Simulation summary

1. Tl3AsS3 (R3m): PET-OMat-S (machine-learned potential) volume 29.2 Å3/atom; vs experiment: volume 26.41 Å³/atom (diffraction)
2. K2TaNbO6 (Pm), Zr_Ta, on 1 of 4 sublattice sites: GGA-PBEsol cell length a 4.031 angstrom, cell parameter along the b axis 4.001 angstrom, cell parameter along the c axis 8.021 angstrom, average distance from the dopant site to its 6 nearest neighbors 2.079 angstrom, volume change per atom 1.605 %
3. RuCuAl4 (I422): vdW-DF-C09 near-Fermi-level density of states (DOS, window half-width ≈ 0.2 eV) 0.506 states/eV per atom
4. HfNb8N9 (I41md), far pair: GGA-PBEsol calculated widest DOS gap near the Fermi level EF 0.269 eV, calculated HOMO-LUMO energy gap ΔEHL 0.000 eV
5. Si3CGe2 (I-4m2), (100) facet, 3.6 Å thick film: DFT-LDA ionization energy 4.42 eV
6. GeTe (germanium monotelluride), thin film exposing the (11-20) face, approximately 13 Å thick, with Pb on the outermost Ge sites: HSE06 hybrid DFT ionization energy 4.44 eV
7. AlN (aluminium nitride) (Fm-3m): LAK (remark: doubtful: it includes the strain energy of another functional's geometry) heat of formation -1.39 eV/atom; vs experiment: AlN (hexagonal, P63mc): formation enthalpy -318 kJ/mol (298 K)
8. ε-indium(II) selenide, Pb_In (site 2 of 2), biaxial ε∥ = +1.5% on (0001), doping level 1/16: PBEsol+D3(BJ) (remark: doubtful: the moment doesn't fit the electron count, so bands are partly filled on this k-mesh) net spin magnetization integrated over the cell 0.558 μB, maximum local spin moment 0.082 μB
9. Ga3Al2Sb5 (I-4m2), (100) facet, 6.6 Å thick film: GGA-PBE EA 4.60 eV
10. BaSrNb2O6 (P4/mmm): SevenNet-0 (machine-learned potential) volume 14.0 Å3/atom
11. LiBeAs (P4/nmm), (100) facet, 5.6 Å thick film: DFT-LDA EA 3.98 eV
12. TiW7 (Cmmm), (010) facet, 4.5 Å thick film: EAM (force field) specific surface energy 2.39 J m⁻²
13. In2GaSb3 (P3m1): r2SCAN meta-GGA cell length a 4.537 angstrom, cell parameter along the c axis 11.14 angstrom
14. Ga3Te4 (Fd-3m): GGA-PBE heat of formation -0.19 eV/atom
15. B1 silver(I) chloride, V_Cl⁰, 32-atom simulation cell: GGA-PBE average outward breathing displacement of the defect's nearest neighbours -0.736 angstrom, displacement d_max of the most displaced host atom 0.784 angstrom
16. K (Im-3m), (001) surface, 10.4 Å film: DFT-LDA calculated E_gap 0.00 eV; vs experiment: bulk K (Im-3m): band gap 0 eV (a metal, no gap)
17. NbWGeSi3 (Pm), Sb substituting for Si (next to 4 Ge, 3 Nb, 1 Si and 2 W), 1 in 12: PET-OMat-S (machine-learned potential) substitutional energy 1.36 eV
18. BiSbSeTe2 (P-1), V_Se⁰, 30-atom simulation cell: PBE+D3(BJ) calculated HOMO-LUMO energy gap ΔEHL 0.000 eV
19. EuSrAsI (R3m), (11-20) facet, 8.9 Å thick film: r2SCAN meta-GGA (remark: doubtful: it includes the strain energy of another functional's geometry) specific surface energy 0.70 J m⁻²
20. α-quartz germanium oxide, (0001) facet, 17.1 Å thick film: GGA-PBEsol film thickness measured between the outermost atomic centers 14.61 angstrom
21. Sr2PdPt3 (R-3m): AM05 near-Fermi-level density of states (DOS, window half-width ≈ 0.4 eV) 0.553 states/eV per atom
22. PdAuSn8, thin film exposing the (010) face, with a thickness of about 12 Å, orientation given in the ordered crystal's own axes: GGA-PBEsol near-Fermi-level density of states (DOS, window half-width ≈ 0.2 eV) 0.452 states/eV per atom
23. WPtPd (Imm2), (100) facet, 6.9 Å thick film: GGA-PBEsol electron work function 4.93 eV
24. CrBr2Cl, free-standing 2D crystal: HSE06 hybrid DFT net magnetization 0.75 μB per atom